First-principles data

| crystal | space group | case | theory | remark | result | lab value |
|---|---|---|---|---|---|---|
| ZnTi3N2 | P6_3/mmc, no. 194 | point defect Va_N× | r2SCAN meta-GGA | - | energy of a vacancy of the most electronegative element 4.09 eV; change of the net moment by a vacancy 0.00 μB | - |
| NeW54 | P-4m2, no. 115 | no spin | r2SCAN meta-GGA | - | formation energy 0.21 eV/atom | - |
| (103)-oriented Dy3InSe2 surface | Immm, no. 71 | - | r2SCAN+rVV10 | - | surface energy 0.91 J/m2 | - |
| Sc6B | P-31m | - | r2SCAN meta-GGA | - | density 2.89 g/cm³; cohesive energy 4.39 eV/atom; states at Fermi level 0.666 per eV per atom | - |
| Zr3Zn3N | Fd-3m, no. 227 | - | r2SCAN meta-GGA | - | elongation of the equilibrium shape 1; flatness of the equilibrium shape 1; mean surface energy of the equilibrium shape 1.89 J/m²; formation energy of a 5 nm particle -0.621 eV per atom; sphericity of the equilibrium shape 0.98 | - |
| barium zinc orthosilicate (BaZnSiO4) | P6_3, no. 173 | (10-10) face | r2SCAN meta-GGA | - | surface energy 0.99 J/m2 | - |
| K4Zr5O12 | P-3m1, no. 164 | - | r2SCAN meta-GGA | - | formation energy -3.19 eV/atom | - |
| Ba3P2O6 | R-3m, no. 166 | no spin | r2SCAN meta-GGA | - | computed least direct gap 2.12 eV | - |
| NdZn3As3 | Ama2, no. 40 | - | r2SCAN meta-GGA | - | formation energy -0.68 eV/atom | - |
| Ti6BAs2 | P-62m | (10-10) surface | learned potential, on a structure that it relaxed and DFT didn't | - | adsorption energy of CO by a learned potential, on a structure that it relaxed and DFT didn't -2.66 eV | - |
| Ga4GeSb2Se | I-42m, no. 121 | point defect Va_Se×, Se-rich | r2SCAN+rVV10 | - | formation energy 3.54 eV | - |
| (221)-oriented Ti3Zn2N surface | P4_132, no. 213 | - | r2SCAN meta-GGA | on the TiZnN side of (221), with the saddle 0.27 eV below the gas | barrier to splitting gaseous H2 in r2SCAN 0 eV | - |
| Sm16RuZn7Sb32 | I-42m, no. 121 | - | r2SCAN+rVV10 | - | volume 26.6 Å³/atom | - |
| BeP2 | C2/c | - | HSE06 hybrid DFT | - | computed band gap 1.55 eV | - |
| NaCuZrSe3 | Pnma | - | HSE06 hybrid DFT | - | computed band gap 1.04 eV | optical gap 1.0 eV (at an unstated temperature, by diffuse reflectance, on a powder) |
| Bi6OsO12 | R-3, no. 148 | - | r2SCAN meta-GGA | - | shear modulus 27 GPa; Young's modulus 72 GPa | - |